According to LDA, a (0 0 1)-oriented surface of SrAu3Sn2 in No. 12 (13.2 Å film) has a work function φ of 3.39 eV.
At the r²SCAN level, a (11-20)-oriented surface of Ca2LaBiO6 in No. 148 (9.0 Å film) shows an E_vac − E_VBM of 5.67 eV.
At the PBEsol level, the (10-10) surface of La3FeGa3Ge2 in P-62m (6.2 Å film) shows a work function φ of 3.39 eV.
According to HSE06, MnCo3 in I4/mmm has a total magnetic moment per atom of 2.30 μB/atom. As measured, Co0.75Mn0.25 (alloy, Fm-3m) has a saturation moment per atom of 0.5 μB (magnetisation).
According to PBEsol, Ag substituting for Mg in MgYAu2 in P63/mmc (1 in 8) has a N(E) within ~0.4 eV of EF of 0.527 states/eV per atom.
According to MACE-MPA-0+D3(BJ) (machine-learned potential), Y3ScRh4Te4 in No. 215 has a Hill-averaged shear modulus GH of 45.07 GPa, a Hill-averaged Young's modulus of 120.8 GPa, a largest normal-mode wavenumber at the simulation cell's Brillouin-zone center of 198.2 cm^-1, an energy of mixing ΔE_mix (reference states: ScRhTe and YRhTe, both in space group F-43m) of 4.177 meV per atom, a polycrystalline Poisson's ratio ν (Hill average) of 0.340 and a longitudinal acoustic velocity (polycrystalline average) of 4.883 km/s.
According to r²SCAN+SOC, a neutral magnesium-on-silver antisite defect (Mg_Ag) in BaMg6Ag2 in No. 123 (36-atom cell) has a N(E) within ~0.4 eV of EF of 0.478 states/eV per atom.
According to HISS, Cd substituting for Al in Rh3Al in P4/mbm (1 in 8) has a N(E) within ~0.4 eV of EF of 0.507 states/eV per atom.
According to HSE12, a (1 0 0)-oriented surface of BaCuSn3 in No. 107 (9.8 Å film) has a calculated band gap of 0.00 eV.
At the MACE-MPA-0 (machine-learned potential) level, MgCu2SiTe4 in No. 31 shows a ΔHf of -0.30 eV/atom.
According to HSE06, CaZnSbH in No. 160 has a unit cell dimension a of 4.342 Å, a cell parameter along the c axis of 15.84 Å, a crystal density of 4.396 g cm⁻³, an average nearest-neighbour interatomic distance of 2.159 Å and a shortest interatomic contact of 1.697 Å.
At the TASK level, a (1 1 0)-oriented surface of HfNbMnCo in No. 216 (8.7 Å film) shows a work function φ of 3.96 eV.